crystal; symmetry; system; functional; remark; result; observed
Ir8Ni; I4/mmm; -1.5% uniaxial strain along [100]; PET-OMat-S (machine-learned potential); -; "energy relative to the unstrained cell 4.990 meV/atom; uniaxial stress, positive in tension -7.727 GPa"; -
RePd12; Im-3; -; PBEsol; -; bulk modulus 194 GPa; -
ordered Cd0.375Hg0.25Zn0.375S; P3m1; -0.5% uniaxial strain along [0001]; Stillinger-Weber (force field); -; "energy relative to the unstrained cell 0.183 meV/atom; uniaxial stress, positive in tension -0.518 GPa"; -
Al3SbO7; R3m; -; evGW@r2SCAN; -; theoretical band gap 5.32 eV; -
rock-salt magnesium telluride; -; -; LDA; -; theoretical band gap 0.38 eV; MgTe (F-43m): band gap = 3.6 eV
Ti2Zr2O; P4/mmm; -; LAK; -; density of states within about 0.2 eV of the Fermi level 0.931 states/eV per atom; -
CSe2; P42/mnm; at 2 GPa; HSE06+D3; -; "lattice constant a 5.206 Å; lattice constant c 5.856 Å; density 3.556 g/cm³; mean distance to the nearest neighbour 1.681 Å; shortest distance from Se to its first shell of neighbours 1.681 Å; longest distance from Se to its first shell of neighbours 1.681 Å"; -
KAuF4; P4/mmm; -; r2SCAN; -; "density 4.524 g/cm³; mean distance to the nearest neighbour 2.237 Å; lattice constant a 4.243 Å; lattice constant c 6.361 Å; mean distance from the K site to its 8 nearest neighbours 3.231 Å"; KAuF4 (KBrF4 type, I4/mcm): density = 5.07 g/cm³ (powder, X-ray density)
Ti8SiC3; R-3m; -; OFR2; doubtful: it includes the strain energy of another functional's geometry; formation energy -0.51 eV/atom; -
Co2In; P63/mmc; -; PBEsol+SOC; -; "density of states within about 0.2 eV of the Fermi level 2.015 states/eV per atom; largest spin moment on one atom 1.605 μB; largest orbital moment on one atom, in size 0.141 μB"; -
Na2Li2TiS2O2; C2/m; -; r2SCAN; -; "shortest distance from O to its first shell of neighbours 1.858 Å; longest distance from O to its first shell of neighbours 2.090 Å"; -
Kr; P63/mmc; -; LDA (VWN); -; theoretical band gap 6.80 eV; Kr (solid, Fm-3m): band gap = 11.7 eV (from Wannier series limit, n=2 and 3 lines, optical exciton series)